DFT results

At the r2SCAN level, NiFeV4O12 (space group P-1) shows a volume of 11.1 Å³ per atom. According to r2SCAN, YMn2Ge2 (space group I4/mmm, no. 139) has a volume of 18.1 Å³ per atom. At the r2SCANh level, W23TcN48 (space group C222, no. 21) shows a volume of 20.6 Å³ per atom. According to r2SCAN+rVV10, BeCdSn2P4 (space group I-4, no. 82) has a volume of 22.3 Å³ per atom. According to r2SCAN, TiSi17N24 (space group Pm, no. 6) has a volume of 10.6 Å³ per atom. According to r2SCAN, cubic silver(I) oxide (without spin polarization) has a volume of 17.9 Å³ per atom. In the lab, Ag2O (Pn-3m) shows a volume of 17.98 Å³/atom (diffraction). According to r2SCAN, CaTi63 (space group Fmm2) has a volume of 17.5 Å³ per atom. At the r2SCANh level, In3VO6 (space group R-3, no. 148) shows a volume of 12.3 Å³ per atom.